Calculated properties

Q: What does PET-OMAD-S (machine-learned potential) give for PbGeSi14 (P-42m)?
A: The formation energy is 0.1 eV per atom.

Q: What does r²SCAN give for Be3Sn (P-6m2)?
A: The formation energy is 0.8 eV per atom.

Q: What does PBE give for ordered In0.5Ga0.5P (Pmc21)?
A: The formation energy is -0.3 eV per atom.

Task: estimate the PET-OMat-S (machine-learned potential) result for RuCuAl (Imma).
Answer: formation energy 0.0 eV per atom

Task: estimate the PBE result for SrSi6N8 (Imm2) (remark: doubtful: it includes the strain energy of another functional's geometry).
Answer: formation energy -1.0 eV per atom

Task: estimate the rVV10 result for SbBN2 (Amm2).
Answer: formation energy 0.3 eV per atom

Q: What does PBEsol give for TiVMoN3 (P3m1) (remark: doubtful: it includes the strain energy of another functional's geometry)?
A: The formation energy is -1.4 eV per atom.

Q: What does MACE-MPA-0 (machine-learned potential) give for In4B2As3Sb3 (C2)?
A: The formation energy is 0.1 eV per atom.

Task: estimate the LDA result for Heusler FeCo2Ge (Fm-3m).
Answer: formation energy -0.2 eV per atom
In experiments on it, the formation enthalpy is -46 kJ/mol (give or take 0.022, at 298 K, by direct synthesis calorimetry).

Q: What does PBEsol give for V6AlSiC4 (P-6m2)?
A: The formation energy is -0.6 eV per atom.

Q: What does LAK give for Sc2YN3 (P-3m1) (remark: doubtful: it includes the strain energy of another functional's geometry)?
A: The formation energy is -2.0 eV per atom.

Task: estimate the PET-MAD-S 1.6 (machine-learned potential) result for ordered In0.75Al0.25N (P-43m).
Answer: formation energy -0.5 eV per atom

Q: What does PBEsol give for ordered Mg0.5Zn0.5Te (P-4m2)?
A: The formation energy is -0.6 eV per atom.

Task: estimate the PBE result for Mn3Fe3Ge2 (R-3m) (remark: doubtful).
Answer: formation energy -0.1 eV per atom

Q: What does PBEsol give for W2MoV3Si3 (I4mm)?
A: The formation energy is -0.3 eV per atom.

Q: What does r²SCAN give for Ca2MgH4Sb2O10 (P-1) (remark: doubtful: it includes the strain energy of another functional's geometry)?
A: The formation energy is -1.9 eV per atom.